| Formula | Space group | Functional | Magnetic moment [μB per atom] | measured |
|---|---|---|---|---|
| COY4 | P2/m | r²SCAN+rVV10 | 0.00 | - |
| Ga2MgO8V3 | C2/m | r2SCAN meta-GGA | 0.00 | - |
| Ag2F8Sb | C2/m | r²SCAN+rVV10 | 0.09 | - |
| Ca6O8Ta | Fm-3m | r2SCAN meta-GGA | 0.02 | - |
| O9P2SiV | P4/ncc | r²SCAN+U | 0.00 | - |
| Br6NpSn | C2/m | r²SCAN+rVV10 | 0.00 | - |
| Mn2Se4Zn | Fd-3m | r2SCAN meta-GGA | 1.14 | - |
| 1T-LiS2V | - | r2SCAN meta-GGA | 0.00 | - |
| BaCo3NiO8 | R-3m | r2SCAN meta-GGA | 0.08 | - |
| YPuBr5 | P21/m | r²SCAN+rVV10 | 0.86 | - |
| Fe2TaTe3 | P21/m | r²SCAN+rVV10 | 0.79 | - |
| CoLa | R-3m | r²SCAN+rVV10 | 0.99 | - |
| four-layer hexagonal BaO3Ru | - | r2SCAN meta-GGA | 0.00 | BaO3Ru (3C cubic perovskite, Pm-3m): saturation moment per atom = 0.16 μB |
| ThCr2Si2-type As2BaCo2 | I4/mmm | r2SCAN meta-GGA | 0.00 | - |
| TlRuO3 | R-3 | r²SCAN+rVV10 | 0.00 | - |
| Br6MnV2 | C2/m | r²SCAN+U+rVV10 | 0.00 | - |
| CuMg5O6 | C2/m | r2SCAN meta-GGA | 0.00 | - |
| Ba2CoSi2O7 | P-421m | r²SCAN+U | 0.00 | - |
| Sr3ScCrO6 | R-3c | r²SCAN+U | 0.00 | - |
| Mn7O12Y | Im-3 | r²SCAN+U | 1.40 | - |
| La3P2 | P-3m1 | r²SCAN+rVV10 | 0.11 | - |
| Nb2O12Y5 | C2/m | r2SCAN meta-GGA | 0.00 | - |
| ε-Fe3Ge | - | r2SCAN meta-GGA | 1.91 | saturation moment per atom = 1.5 μB (hexagonal) |
| VO3 | C2/m | r²SCAN+rVV10 | 0.00 | - |
| Ba2O4Sc | I4/mmm | r2SCAN meta-GGA | 0.14 | - |
| Cu2O5Y2 | Pnma | r2SCAN meta-GGA | 0.00 | - |
| inverse spinel Al2NiO4 | Imma | r²SCAN+U | 0.00 | - |
| Ba6Sr2Mg | C2/m | r2SCAN meta-GGA | 0.00 | - |
| As2Cr3O2Sr2 | I4/mmm | r2SCAN meta-GGA | 0.00 | - |
| 6H-perovskite Ba3FeIr2O9 | - | r2SCAN meta-GGA | 0.53 | - |
| Ge2MoF8 | P-1 | r²SCAN+U+rVV10 | 0.18 | - |
| murdochite-type MnNi6O8 | - | r²SCAN+U | 0.20 | - |